DFT results

PET-OMAD-S (machine-learned potential) predicts that ordered In₀.₅Al₀.₅P₀.₅As₀.₅ (R3m, #160) has a bulk elastic modulus of 65 GPa.

PET-OMat-S+D3(BJ) (machine-learned potential) gives BeZnSn₂As₄ (I-4, #82) a bulk elastic modulus of 62 GPa.

EAM (force field) gives Ta₄Mo (R-3m, #166) a bulk elastic modulus of 203 GPa.

DFT (PBEsol) gives WGeSi (P4/mmm, #123) a bulk elastic modulus of 211 GPa.

PET-OMat-S (machine-learned potential) gives Hf₆Nb₂VIn₃ (Cmmm, #65) a bulk elastic modulus of 106 GPa.

MACE-MPA-0 (machine-learned potential) gives LaTi₂Al₄ (I4/mmm, #139) a bulk elastic modulus of 81 GPa.

DFT (LDA) predicts that GeSeS (P2/m) has a bulk elastic modulus of 42 GPa.

DFT (PBEsol) gives NaReCl₆ (R-3, #148) a bulk elastic modulus of 6 GPa.

PET-MAD-S 1.6+D3(BJ) (machine-learned potential) gives BaYS₂F (P4/mmm, #123) a bulk elastic modulus of 67 GPa.

BEEF-vdW gives VNb (Fd-3m, #227) a bulk elastic modulus of 171 GPa. In the lab, VNb (alloy, Im-3m) shows a bulk modulus of 153.8 GPa (from elastic constants measured by in-situ neutron diffraction).

DFT (PBEsol) predicts that LiBa₂CuP₂ (P-6m2, #187) has a bulk elastic modulus of 53 GPa.

DFT (PBEsol) predicts that K₂RbIrH₆ (Fm-3m, #225) has a bulk elastic modulus of 28 GPa.

DFT (PBEsol) gives Ag₂AlBTeSe₃ (P1, #1) a bulk elastic modulus of 53 GPa.

MACE-MPA-0 (machine-learned potential) gives In₇N₂P₄As (R3m, #160) a bulk elastic modulus of 70 GPa.

MACE-MPA-0 (machine-learned potential) gives HfIn₅Pt₄ (C2/m, #12) a bulk elastic modulus of 104 GPa.

PET-OMat-S (machine-learned potential) gives Cr₄Ir₃Rh (I4/mmm, #139) a bulk elastic modulus of 242 GPa.

DFT (PBEsol) gives ZnNi₂Sb (Fm-3m, #225) a bulk elastic modulus of 150 GPa.

DFT (PBEsol) predicts that Li₅Cd₄ (P-3m1, #164) has a bulk elastic modulus of 36 GPa.

DFT (PBEsol) predicts that K₂MgI₄ (I4/mmm, #139) has a bulk elastic modulus of 15 GPa.

DFT (PBEsol) predicts that Rh₂ZnIn (P4/mmm, #123) has a bulk elastic modulus of 188 GPa.

DFT (PBEsol) predicts that Pt₂Cu₂InSn (I4mm, #107) has a bulk elastic modulus of 150 GPa.

DFT (r2SCAN) predicts that GdTi2Mn3 (P4/mmm) (remark: not the ground state; doubtful) has a bulk elastic modulus of 64 GPa.

MACE-MPA-0 (machine-learned potential) predicts that K₄OBrI (I4mm, #107) has a bulk elastic modulus of 14 GPa.

PET-OMAD-S (machine-learned potential) predicts that CaGa₂Se₂Te₂ (Cccm, #66) has a bulk elastic modulus of 32 GPa.